DFT results

Q: What does DFT-r2SCAN give for InGe63 (space group P-43m) (no spin)?
A: The volume is 23.0 Å^3/atom.

Q: What does r2SCANh give for CaCd7Cu16S32Sn8 (space group I-42m, tetragonal)?
A: The volume is 21.3 Å^3/atom.

Q: What does DFT-r2SCAN give for Y4HfN5 (space group I4/m)?
A: The volume is 13.9 Å^3/atom.

Q: What does DFT-r2SCAN give for Fe4Ni (space group Fmmm)?
A: The volume is 11.5 Å^3/atom.

Q: What does DFT-r2SCAN give for TaNi5Zn2 (space group I4/mmm)?
A: The volume is 11.8 Å^3/atom.

Task: estimate the DFT-r2SCAN result for LiSrP (space group P63/mmc).
Answer: volume 22.2 Å^3/atom

Task: estimate the DFT-PBEsol result for HfTa63N64 (space group Fm-3m).
Answer: volume 10.5 Å^3/atom

Q: What does DFT-r2SCAN give for calcium ferrite-type CaAl2O4 (space group Pnma, orthorhombic)?
A: The volume is 9.4 Å^3/atom.
Experimentally, CaAl2O4 (P21/c) has a volume of 12.73 Å³/atom (diffraction).

Task: estimate the DFT-r2SCAN result for LuO6TaTi (space group Pna2_1, orthorhombic).
Answer: volume 11.4 Å^3/atom

Task: estimate the DFT-PBEsol result for C4Nb3Ta2 (space group C2/m, monoclinic).
Answer: volume 12.0 Å^3/atom

Q: What does B3LYP give for Ba7LiO32W8 (space group I-4, tetragonal)?
A: The volume is 17.2 Å^3/atom.

Q: What does r2SCAN+rVV10 give for Cd7CoCu16S16Sn8Te16 (space group Fmm2, orthorhombic)?
A: The volume is 24.8 Å^3/atom.

Q: What does DFT-r2SCAN give for GaRh5Ta2 (space group Pbam, orthorhombic)?
A: The volume is 14.5 Å^3/atom.

Q: What does DFT-r2SCAN give for 1T-tantalum carbosulfide (space group P-3m1, trigonal)?
A: The volume is 16.6 Å^3/atom.

Q: What does DFT-r2SCAN give for CaN3Zr2 (space group Pnma, orthorhombic)?
A: The volume is 12.7 Å^3/atom.

Task: estimate the DFT-r2SCAN result for AlCaO4Pr (space group I4mm, tetragonal).
Answer: volume 11.9 Å^3/atom

Q: What does r2SCANh give for Ag24P23ReS24 (space group P1, triclinic)?
A: The volume is 20.7 Å^3/atom.

Q: What does DFT-r2SCAN give for Gd2O5Zr (space group Pnma, orthorhombic)?
A: The volume is 14.8 Å^3/atom.

Q: What does r2SCAN+rVV10 give for GaRhY2 (space group P2_1/m, monoclinic)?
A: The volume is 22.2 Å^3/atom.

Q: What does r2SCAN+rVV10 give for MgZr(PO4)2·4H2O (space group P-1, triclinic)?
A: The volume is 9.6 Å^3/atom.
As measured, MgZr(PO4)2·4H2O (P-1) has a volume of 9.85 Å³/atom (diffraction).

Q: What does DFT-r2SCAN give for AgCu7Ga8O16 (space group P1)?
A: The volume is 12.3 Å^3/atom.

Q: What does DFT-r2SCAN give for MnBe2Si (space group R3m)?
A: The volume is 10.8 Å^3/atom.

Task: estimate the r2SCAN+D4 result for Bi3S6Sb (space group P2_1/m, monoclinic).
Answer: volume 26.1 Å^3/atom

Task: estimate the DFT (LDA) result for Au2HfIn (space group Fm-3m, cubic).
Answer: volume 18.2 Å^3/atom
In experiments on it, the volume is 17.28 Å³/atom (diffraction).